ScNb4Fe5 (space group P4/mmm) | WC | electronic DOS in a window of about ±0.2 eV centered on the Fermi energy: 0.825 states/eV per atom | spin polarisation of the electronic states near the Fermi level: 63.49 % | maximum spin magnetic moment on a single atom: 1.179 μ_B
Hf6CrSn2 (space group P-62m), +3.6% biaxial strain in the (10-10) plane | r²SCAN+rVV10 | electronic DOS in a window of about ±0.2 eV centered on the Fermi energy: 0.706 states/eV per atom | strain energy: 18.26 meV per atom | avg. in-plane stress (+ = tension): 4.836 GPa
MnP-type tungsten phosphide, uniaxially strained by +1.5% along [010], zero transverse strain | MS0 | electronic DOS in a window of about ±0.2 eV centered on the Fermi energy: 0.380 states/eV per atom
BaNiSn2 (space group Cmcm) | HSE06 | electronic DOS in a window of about ±0.2 eV centered on the Fermi energy: 0.440 states/eV per atom | VRH shear modulus G: 33.07 GPa | Hill-averaged Young's modulus: 83.39 GPa | Poisson's ratio (Voigt–Reuss–Hill average): 0.261 | longitudinal wave velocity of the polycrystalline aggregate: 3.842 km s⁻¹ | polycrystalline transverse sound velocity: 2.186 km s⁻¹
Ta2W2Ru (space group I4/mmm) | PBEsol | electronic DOS in a window of about ±0.2 eV centered on the Fermi energy: 0.751 states/eV per atom | VRH shear modulus G: 103.8 GPa | Hill-averaged Young's modulus: 277.3 GPa | stiffness matrix element C11: 394.8 GPa | stiffness matrix element C12: 256.9 GPa | stiffness matrix element C13: 200.3 GPa
V2ClI5 (space group Amm2) | LDA | electronic DOS in a window of about ±0.2 eV centered on the Fermi energy: 0.720 states/eV per atom | spin polarisation of the electronic states near the Fermi level: 88.85 % | maximum spin magnetic moment on a single atom: 2.066 μ_B
Co3GaAl2In (space group C2/m), ε_biax = -4.5% in the (001) plane | PBEsol | electronic DOS in a window of about ±0.2 eV centered on the Fermi energy: 0.542 states/eV per atom | spin polarisation of the electronic states near the Fermi level: -0.62 % | maximum spin magnetic moment on a single atom: 0.283 μ_B | avg. in-plane stress (+ = tension): -18.38 GPa
Sc3CoCu2 (space group P4/mmm) | PBEsol+SOC | electronic DOS in a window of about ±0.2 eV centered on the Fermi energy: 0.743 states/eV per atom | maximum spin magnetic moment on a single atom: 0.376 μ_B | maximum magnitude of the site-projected orbital moment: 0.024 μ_B
L10 iron platinum (space group P4/mmm), pressurized to 4 GPa | PBEsol+SOC | electronic DOS in a window of about ±0.2 eV centered on the Fermi energy: 0.657 states/eV per atom | maximum spin magnetic moment on a single atom: 2.782 μ_B | maximum magnitude of the site-projected orbital moment: 0.060 μ_B [observed: FePt (P4/mmm): ordered moment = 2.8 μB (for Fe, by neutron diffraction, on a bulk sample)]
V5ZnC2 (space group Immm) | HSE06 | electronic DOS in a window of about ±0.2 eV centered on the Fermi energy: 0.348 states/eV per atom
HfAuZn4 (space group F-43m) | HSE06 | electronic DOS in a window of about ±0.2 eV centered on the Fermi energy: 0.530 states/eV per atom
AuSi4Sb2 (space group C2/m), ε_biax = +2% in the (001) plane | mBEEF | electronic DOS in a window of about ±0.2 eV centered on the Fermi energy: 0.355 states/eV per atom
Zr3MoC4 (space group R-3m) | BEEF-vdW | electronic DOS in a window of about ±0.2 eV centered on the Fermi energy: 0.256 states/eV per atom
Rh3Ni7 (space group C2/m), ε_biax = +1% in the (100) plane | PBEsol | electronic DOS in a window of about ±0.2 eV centered on the Fermi energy: 1.697 states/eV per atom | spin polarisation of the electronic states near the Fermi level: -35.92 % | maximum spin magnetic moment on a single atom: 0.670 μ_B | strain energy: 2.812 meV per atom | avg. in-plane stress (+ = tension): 4.242 GPa
MgTiGa2 (space group P4/mmm) | PBEsol | electronic DOS in a window of about ±0.2 eV centered on the Fermi energy: 0.371 states/eV per atom | average electron speed at the Fermi level: 5.349 10⁵ m/s | VRH shear modulus G: 66.58 GPa | Hill-averaged Young's modulus: 161.2 GPa | stiffness matrix element C11: 174.7 GPa | stiffness matrix element C12: 36.48 GPa
YNbGe (space group I4/mmm) | LDA | electronic DOS in a window of about ±0.2 eV centered on the Fermi energy: 1.135 states/eV per atom
Mo2S3 (space group P21/m), +2.25% biaxial strain in the (001) plane, other dimensions held | r²SCAN (remark: doubtful: the average over energy may be far from the value at the Fermi level itself, and can even change the other way) | electronic DOS in a window of about ±0.2 eV centered on the Fermi energy: 0.408 states/eV per atom
Cr3Au7 (space group C2/m) | HSE06 (remark: not the ground state) | electronic DOS in a window of about ±0.2 eV centered on the Fermi energy: 0.256 states/eV per atom | spin polarisation of the electronic states near the Fermi level: 1.10 % | maximum spin magnetic moment on a single atom: 4.147 μ_B
Pt3AuZn4 (space group P4/mmm), ε_[100] = +1.5%, uniaxial | AM05 | electronic DOS in a window of about ±0.2 eV centered on the Fermi energy: 0.236 states/eV per atom
Hf5ZrC2P2 (space group Amm2), ε_biax = +3% in the (100) plane | r²SCAN | electronic DOS in a window of about ±0.2 eV centered on the Fermi energy: 0.374 states/eV per atom | strain energy: 28.16 meV per atom | avg. in-plane stress (+ = tension): 8.941 GPa
Fe2In3 (space group P-3m1), +2% biaxial strain in the (0001) plane | PBEsol+SOC | electronic DOS in a window of about ±0.2 eV centered on the Fermi energy: 0.557 states/eV per atom | maximum spin magnetic moment on a single atom: 2.287 μ_B | maximum magnitude of the site-projected orbital moment: 0.104 μ_B
GaAl3AsSb3 (space group P3m1) | r²SCAN-L (remark: doubtful: the k-mesh, or the interpolation on it, may be too coarse) | electronic DOS in a window of about ±0.2 eV centered on the Fermi energy: 0.027 states/eV per atom
Sc2InTe (space group P63/mmc) | sX-LDA | electronic DOS in a window of about ±0.2 eV centered on the Fermi energy: 0.522 states/eV per atom
V5MnFe4 (space group P4/mmm), ε_biax = -1.5% in the (001) plane | PBEsol | electronic DOS in a window of about ±0.2 eV centered on the Fermi energy: 1.157 states/eV per atom | spin polarisation of the electronic states near the Fermi level: 54.58 % | maximum spin magnetic moment on a single atom: 0.912 μ_B | strain energy: 4.389 meV per atom | avg. in-plane stress (+ = tension): -3.943 GPa